With HSE06, we obtain for orthorhombic FeTa$_5$ [Cmmm] a density of states within about 0.2 eV of the Fermi level of 0.587 states/eV per atom.

Calculations on monoclinic ordered In$_{0.75}$Al$_{0.25}$P [Pm] with CHGNet 0.3.0 (machine-learned potential) yield a volume of 24.5 Å³/atom.

Calculations on monoclinic SrSbAs$_2$ [C2/m] with SevenNet-l3i5 (machine-learned potential) yield a volume of 29.1 Å³/atom.

Calculations on orthorhombic Al$_2$B$_4$N$_3$P$_3$ [C222] with r²SCAN yield a formation energy of -0.46 eV/atom.

Calculations on orthorhombic ordered In$_{0.5}$Ga$_{0.5}$P [Cmmm] with GFN1-xTB (tight binding) yield a volume of 25.4 Å³/atom.

Calculations on monoclinic Bi$_2$ScSbSe$_2$Te$_4$ [Pm] with rVV10 yield a bulk modulus of 32 GPa.

With r²SCAN, we obtain for tetragonal Ga$_2$NiFe$_5$ [I4/mmm] (-1% biaxial strain in the (100) plane) (remark: without LO-TO splitting) a highest zone-center phonon frequency of 319 cm-1.

Calculations on tetragonal Ba$_3$GeSe$_5$ [I4/mcm] with HSE06 yield a theoretical smallest direct gap of 1.788 eV.

With r²SCAN, we obtain for MoCu2 [I4/mmm] a resistivity times mean free path, ρλ (in the basal plane) of 5.533 10⁻¹⁶ Ω m² and a resistivity times mean free path, ρλ (along c) of 11.74 10⁻¹⁶ Ω m².

Calculations on rock salt TiN (+1% biaxial strain in the (001) plane) with PBEsol yield a phonon-limited resistivity at 300 K of 15.5 μΩ cm. In the lab, unstrained TiN (fcc, Fm-3m) shows a resistivity of 21.7 μΩ cm (293 K).

With r²SCAN+D3(BJ)-ATM+SOC, we obtain for ZrSnTi2Te8 [C2/m] a theoretical band gap of 0.00 eV.

With r²SCAN+D3(BJ), we obtain for triclinic ordered Ba$_{2.5}$Ca$_{1.5}$Cd [P1] a density of states within about 0.4 eV of the Fermi level of 1.127 states/eV per atom and an energy of mixing from Ca4Cd and Ba4Cd in the I4/m structure of 29.57 meV/atom.

Calculations on tetragonal Pd$_2$Ta$_3$ [I4/mmm] with LDA yield a volume of 15.9 Å³/atom.

Calculations on SrMgPdGe2 [I-4m2] with PBEsol yield a phonon-limited resistivity at 300 K of 16.4 μΩ cm.

Calculations on tetragonal Cd$_5$S$_2$Se$_2$Te [I-4m2] with PBEsol yield a theoretical band gap of 0.42 eV.

With PBEsol, we obtain for LuFCl2 [C2/c] a formation energy of -2.85 eV/atom.

With r²SCAN, we obtain for Cu2ZnY2Se5 [Cm] (on the lattice of Cu2ZnIn2Se5) (remark: without LO-TO splitting) a highest zone-center phonon frequency of 261 cm-1.

Calculations on cubic Cu$_3$Hf [Pm-3m] with optB88-vdW yield a formation energy of 0.09 eV/atom.

Calculations on rhombohedral BiCaBaSbO$_6$ [R3] with mBEEF yield a formation energy of -2.24 eV/atom.

With r²SCAN, we obtain for monoclinic PdCsBr$_3$ [C2/m] (remark: without LO-TO splitting) a highest zone-center phonon frequency of 258 cm-1.

With PET-OMAD-S (machine-learned potential), we obtain for FeB-type HfSi a volume of 16.7 Å³/atom. In experiments on it, the volume is 16.97 Å³/atom (diffraction).

Calculations on CaCdCu4O6 [Pmm2] with HSE06 yield a formation energy of -0.94 eV/atom.

With AM05, we obtain for orthorhombic AuRb$_2$As [Cmcm] a mean electron effective mass of 0.38 m_e.

Calculations on BeZnSnSiP4 [I-4] with r²SCAN yield a density of 3.674 g/cm³, a mean distance to the nearest neighbour of 2.281 Å, a lattice constant a of 5.367 Å, a lattice constant c of 10.83 Å and a mean distance from the Zn site to its 4 nearest neighbours of 2.345 Å.

Calculations on Hf3TaC2N2 [P4/mmm] with HSE06 yield a formation energy of -1.35 eV/atom.

With PBEsol, we obtain for NaCl-type CdSe (+2.4% biaxial strain in the (110) plane, other dimensions held) a lowest optical phonon at the zone centre (negative if imaginary) of 61.35 cm⁻¹.

Calculations on chalcopyrite ZnGeAs$_2$ (+2.4% biaxial strain in the (110) plane) with r²SCAN yield a volume of 23.4 Å³/atom. Measurements on unstrained ZnGeAs2 (I-42d) find a volume of 22.40 Å³/atom (diffraction).

Calculations on SiC [Amm2] with GFN1-xTB (tight binding) yield a lowest optical phonon at the zone centre (negative if imaginary) of 150.9 cm⁻¹.

With PBEsol, we obtain for MgZn2SSe2 [Imm2] a static dielectric constant of 8.9.

With PBEsol, we obtain for rhombohedral ordered Rb$_{0.8}$K$_{0.2}$H [R-3m] (remark: without LO-TO splitting) a highest zone-center phonon frequency of 738 cm-1.

With PBEsol, we obtain for RbRhSe2 [R-3m] an elastic constant C13 of 36.45 GPa, an elastic constant C33 of 72.70 GPa, an elastic constant C44 of 30.50 GPa, a Poisson's ratio (Hill average) of 0.275, a longitudinal speed of sound in a polycrystal of 4.031 km/s and a transverse speed of sound in a polycrystal of 2.247 km/s.

Calculations on orthorhombic GeS$_2$ [Pnnm] with HSE06 yield a theoretical smallest direct gap of 1.232 eV.